DFT results

tetragonal InAg<sub>2</sub>TlS<sub>4</sub> (space group I-4)
functional: r2SCAN+rVV10
mean atomic volume: 24.8 A^3/atom

triclinic Zn<sub>9</sub>InC<sub>10</sub>N<sub>20</sub> (space group P1)
functional: r²SCAN
compression modulus: 64 GPa

BaCo2Si2 (space group Pnma)
functional: r²SCAN
calculated density: 5.05 g/cm^3
cohesive energy per atom: 4.39 eV atom⁻¹

orthorhombic CdSrAs<sub>2</sub> (space group Pnma)
functional: r2SCAN+rVV10
ΔE<sub>f</sub>: -0.78 eV atom⁻¹

rhombohedral ZnPbF<sub>6</sub> (space group R-3)
functional: r2SCAN+rVV10
G: 25 GPa
Young's modulus: 61 GPa

SrAcMgAsO6 (space group P42/mmc)
functional: HSE
calculated band-gap energy: 4.74 eV

trigonal Ta<sub>2</sub>MgO<sub>6</sub> (space group P312)
functional: HSE
calculated band-gap energy: 4.97 eV
expt.: Ta2MgO6 (P42/mnm): optical gap = 4.28 eV (at an unstated temperature, from the absorption edge in transmission, on a single crystal)

V3CP (space group Cmcm), (130) surface
functional: r²SCAN
surface energy per unit area: 1.51 J/m2

orthorhombic V<sub>3</sub>O<sub>7</sub> (space group Pmmn)
functional: r²SCAN
ΔE<sub>f</sub>: -2.49 eV atom⁻¹
expt.: V3O7 (C2/c): formation enthalpy = -2.4127 eV/atom (298 K)

MoIr2 (space group Cmcm), elements: metals
functional: r²SCAN
lowest antisite pair formation energy: 0.33 eV

anti-Ruddlesden-Popper Sr<sub>4</sub>P<sub>2</sub>O
functional: r2SCAN+rVV10
calculated density: 3.90 g/cm^3
formation energy with respect to competing phases: -32 meV atom⁻¹
cohesive energy per atom: 4.34 eV atom⁻¹

triclinic Al<sub>6</sub>In<sub>6</sub>Ba<sub>3</sub>Si<sub>6</sub>O<sub>32</sub>F<sub>2</sub> (space group P-1)
functional: r²SCAN
G: 37 GPa
Young's modulus: 97 GPa

orthorhombic NbCuCs<sub>2</sub>Te<sub>4</sub> (space group Fddd), Sb<sub>Te</sub>
functional: derived from HSE06, and from the study of a defect (r2SCAN, against HSE06's band edges, with one trapped carrier's self-interaction removed)
depth of the dopant acceptor level from the nearest band edge: 0.65 eV

cubic Ti<sub>2</sub>SrRaO<sub>6</sub>(210) (space group Pm-3m)
functional: r2SCAN+rVV10
surface energy per unit area: 1.49 J/m2

orthorhombic VMnO<sub>4</sub> (space group Cmcm)
functional: r2SCAN+U
compression modulus: 104 GPa

orthorhombic CdAg<sub>2</sub>SiO<sub>4</sub> (space group Pmn2<sub>1</sub>)
functional: r2SCAN+rVV10
magnetic moment per atom: 0.00 μB per atom